Benchmark for AlTi4N3 MAX phase

Highest zone-center phonon (calculated without LO-TO splitting)
- measured: 592 cm⁻¹ (300 K, Raman scattering)
- measured: 596 cm⁻¹ (highest Raman-active mode, E1g, Raman spectroscopy)
- calculated, revTPSS: 614 cm⁻¹
- calculated, DFT (LDA): 639 cm⁻¹
- calculated, BEEF-vdW: 591 cm⁻¹
- calculated, rVV10: 587 cm⁻¹
- calculated, vdW-DF3-opt2: 614 cm⁻¹
- calculated, PET-OMAD, harmonic, on a structure that the potential relaxed and DFT didn't: 621 cm⁻¹
- calculated, DFT-PBEsol: 621 cm⁻¹
- calculated, r2SCAN+D3: 626 cm⁻¹
- calculated, SCAN: 614 cm⁻¹
- calculated, DFT-PBE: 595 cm⁻¹
- calculated, OFR2: 614 cm⁻¹
- calculated, DFT-r2SCAN: 612 cm⁻¹
- calculated, revPBE+D3: 642 cm⁻¹
- calculated, AM05: 622 cm⁻¹

Lattice constant a
- measured: 2.99 Å
- measured: 2.988 Å (413 MAX phase)
- measured: 2.988 Å (powder, X-ray diffraction)
- calculated, vdW-DF2: 3.047 Å
- calculated, BLYP: 3.03 Å
- calculated, DFT-r2SCAN: 2.981 Å
- calculated, SCAN: 2.976 Å
- calculated, DFT-HSE06: 2.964 Å
- calculated, r2SCAN0: 2.959 Å
- calculated, DFT-PBEsol: 2.964 Å
- calculated, r2SCAN+D3: 2.966 Å
- calculated, OFR2: 2.969 Å
- calculated, PBE0: 2.963 Å
- calculated, DFT (LDA): 2.939 Å
- calculated, RPBE: 3.012 Å
- calculated, HSEsol: 2.946 Å
- calculated, DFT-PBE: 2.995 Å

Longitudinal speed of sound
- measured: 8685 m/s, or 8.685 km/s (413 MAX phase)
- calculated, DFT-r2SCAN: 9.47 km/s

Thermal expansion at 300 K
- measured: 9.7 10⁻⁶/K (polycrystal, 298 to 1370 K, dilatometry)
- measured: 9.4 10⁻⁶/K (average over a and c axes, neutron diffraction)
- calculated, r2SCAN, quasi-harmonic to first order: 7.1 10⁻⁶/K
- calculated, first-order quasi-harmonic phonons in HSE06 (with r2SCAN's k-mesh correction): 6.9 10⁻⁶/K
- calculated, DFT-r2SCAN: 7.2 10⁻⁶/K
- calculated, fully quasi-harmonic phonons in HSE06 (with r2SCAN's k-mesh correction): 7.1 10⁻⁶/K

Shear modulus
- measured: 127 GPa (polycrystal, 295 K, ultrasonic pulse-echo)
- calculated, HSEsol: 177 GPa
- calculated, OFR2: 162 GPa
- calculated, PBE0: 164 GPa
- calculated, DFT (LDA): 168 GPa
- calculated, optB88-vdW: 151 GPa
- calculated, DFT-PBE: 150.1 GPa
- calculated, optB86b-vdW: 156 GPa
- calculated, B3LYP: 150 GPa
- calculated, DFT-PBEsol: 161 GPa
- calculated, r2SCAN+rVV10: 166 GPa
- calculated, DFT-HSE06: 169 GPa
- calculated, LAK: 163 GPa
- calculated, DFT-r2SCAN: 164 GPa
- calculated, revTPSS: 160 GPa

Transverse speed of sound
- measured: 5201 m/s, or 5.201 km/s (413 MAX phase)
- calculated, DFT-r2SCAN: 5.83 km/s

Density
- measured: 4.76 g/cm³ (hexagonal, calculated from lattice parameters)
- measured: 4.7 g/cm³ (413 MAX phase)
- measured: 4.6 g/cm³ (polycrystal, under 1 vol% TiN)
- measured: 4.77 g/cm³ (hexagonal, calculated from lattice parameters)
- calculated, DFT-PBEsol: 4.89 g/cm³
- calculated, r2SCAN+rVV10: 4.83 g/cm³
- calculated, DFT-PBE: 4.747 g/cm³
- calculated, DFT-r2SCAN: 4.81 g/cm³

Lattice constant c
- measured: 23.396 Å (diffraction)
- measured: 23.38 Å (hexagonal, 298 K)
- measured: 23.372 Å (413 MAX phase)
- calculated, r2SCAN-L: 23.38 Å
- calculated, optB88-vdW: 23.41 Å
- calculated, PBE0: 23.26 Å
- calculated, vdW-DF-cx: 23.32 Å
- calculated, rVV10: 23.54 Å
- calculated, BEEF-vdW: 23.49 Å
- calculated, DFT-r2SCAN: 23.41 Å
- calculated, rev-vdW-DF2: 23.36 Å
- calculated, DFT-PBEsol: 23.25 Å
- calculated, DFT-PBE: 23.47 Å
- calculated, DFT (LDA): 23.06 Å
- calculated, DFT-HSE06: 23.28 Å
- calculated, HSE06+D3: 22.95 Å
- calculated, r2SCAN+D4: 23.34 Å

Band gap
- measured: 0 eV (a metal, no gap)
- calculated, LDA+U: 0.00 eV
- calculated, DFT-r2SCAN: 0.00 eV
- calculated, DFT (LDA): 0.00 eV
- calculated, TM: 0.00 eV
- calculated, DFT-PBEsol: 0.00 eV
- calculated, r2SCAN+D3(BJ): 0.00 eV
- calculated, vdW-DF-cx: 0.00 eV
- calculated, TPSS: 0.00 eV
- calculated, r2SCAN-L: 0.00 eV
- calculated, DFT-HSE06: 0.00 eV
- calculated, optB86b-vdW: 0.00 eV
- calculated, DFT-PBE: 0.00 eV
- calculated, LAK: 0.00 eV
- calculated, PBEsol+DMFT: 0.00 eV

Bulk modulus
- measured: 185 GPa (sound velocities)
- measured: 216 GPa (powder, synchrotron X-ray diffraction in a diamond anvil cell to 55 GPa)
- calculated, HSEsol: 233 GPa
- calculated, PBEsol, Reuss's bound at 300 K, on the crystal relaxed again in that: 202 GPa
- calculated, BEEF-vdW: 198 GPa
- calculated, revPBE: 190 GPa
- calculated, PBE0: 226 GPa
- calculated, optB86b-vdW: 206 GPa
- calculated, B3LYP: 208 GPa
- calculated, r2SCAN+D4: 216 GPa
- calculated, DFT-PBE: 198 GPa
- calculated, DFT (LDA): 225 GPa
- calculated, rVV10: 196 GPa
- calculated, DFT-PBEsol: 212 GPa
- calculated, DFT-r2SCAN: 213 GPa
- calculated, RPBE: 188 GPa